DFT results

Calculations on Al1 Co2 Si2 (P-3m1) with PBE yield a V/N of 12.4 Å³/atom.
Calculations on Co2 Ge1 O7 W1 (Cm) with PET-OMat-S (machine-learned potential) yield a V/N of 13.2 Å³/atom.
With PET-MAD-S 1.6 (machine-learned potential), we obtain for YGaAlN3 (Cc) a V/N of 12.8 Å³/atom.
Calculations on H2 In1 O2 Rb1 (Amm2) with rev-vdW-DF2 yield a V/N of 16.5 Å³/atom.
With PW91, we obtain for Cd7 S6 Se1 (R3m) (biaxially strained by -0.5% in the (0001) plane) a V/N of 26.7 Å³/atom.
Calculations on Si2C3 (R-3m) with GFN1-xTB (tight binding) yield a V/N of 10.3 Å³/atom.
Calculations on gallium selenide (Fm-3m) with optB88-vdW yield a V/N of 21.7 Å³/atom. Experiment gives GaSe (P63/mmc) a volume of 24.24 Å³/atom (diffraction).
Calculations on CaF2 (Fm-3m) with vdW-DF yield a V/N of 14.3 Å³/atom. As measured, CaF2 (Fm-3m) has a volume of 13.59 Å³/atom (diffraction).